formula & space group & observed & method & result \\
\hline
P21/c BaO2H2(001) on P63mc PbI2(0001) [4H polytype], fit 2 & - & - & r²SCAN+rVV10 with HSE06 band edges & hole barrier from the film into the substrate 0.587 eV; electron barrier from the substrate into the film 4.87 eV \\
ordered ZnSe0.75S0.25 & R3m & - & an estimate of the branch point (r²SCAN) & EBP − E_VBM 1.22 eV \\
Cu alloyed with Ag (T = 750 K) & - & - & r2SCAN & Gibbs free energy of grain boundary segregation -0.355 eV; most negative segregation energy -0.613 eV; misfit volume ΔV 6.21 Å³ \\
palmierite-type Ba3V2O8 & - & band gap 3.8 eV (powder, diffuse reflectance) & HSE06 & calculated electronic band gap 5.38 eV \\